compound & symmetry & method & average volume per atom [Å³ per atom] & expt. \\
\hline
NbN & I4$_1$md & SCAN & 11 & NbN (Fm-3m): volume = 10.57 Å³/atom (diffraction) \\